{"formula": "alpha-quartz GeO2", "sg": "#154", "xc": "rigid-ion Morse (force field)", "VRH shear modulus G [GPa]": 21.39, "polycrystalline Young's modulus (Hill) [GPa]": 37.16, "second-order elastic constant C11 [GPa]": 49.53, "second-order elastic constant C12 [GPa]": -11.12, "second-order elastic constant C13 [GPa]": -6.24, "second-order elastic constant C33 [GPa]": 36.85, "measured": "C11 = 64 GPa (single crystal, Brillouin scattering), C12 = 25.1 GPa (single crystal, Brillouin scattering), C13 = 32 GPa (single crystal, Brillouin scattering), C33 = 118.8 GPa (single crystal, Brillouin scattering); GeO2 (amorphous, glass): Young's modulus = 43.3 GPa; GeO2 (rutile, P42/mnm): shear modulus = 150.9 GPa (293 K, Hill average of single-crystal elastic constants, ultrasonic pulse)"}
{"formula": "Mg2Pb", "sg": "#225", "xc": "PBEsol", "VRH shear modulus G [GPa]": 22.76, "polycrystalline Young's modulus (Hill) [GPa]": 57.19, "second-order elastic constant C11 [GPa]": 65.37, "second-order elastic constant C12 [GPa]": 25.94, "second-order elastic constant C44 [GPa]": 25.05, "Voigt-Reuss-Hill Poisson ratio ν_VRH": 0.256, "measured": "shear modulus = 28.4 GPa (Voigt average from measured stiffnesses), Young's modulus = 68.2 GPa, C11 = 71.7 GPa, C12 = 22.1 GPa, C44 = 30.9 GPa, Poisson's ratio = 0.21"}
{"formula": "GaBP2", "sg": "P-4m2", "xc": "MACE-MPA-0 (machine-learned potential)", "VRH shear modulus G [GPa]": 50.26, "polycrystalline Young's modulus (Hill) [GPa]": 128.4, "second-order elastic constant C11 [GPa]": 155.4, "second-order elastic constant C12 [GPa]": 39.07, "second-order elastic constant C13 [GPa]": 78.78, "second-order elastic constant C33 [GPa]": 179.8}
{"formula": "2H-SiC", "xc": "LDA", "VRH shear modulus G [GPa]": 198.3, "polycrystalline Young's modulus (Hill) [GPa]": 461.9, "second-order elastic constant C11 [GPa]": 531.1, "second-order elastic constant C12 [GPa]": 108.7, "second-order elastic constant C13 [GPa]": 52.11, "measured": "SiC (α, P63mc): shear modulus = 200 GPa, Young's modulus = 483 GPa"}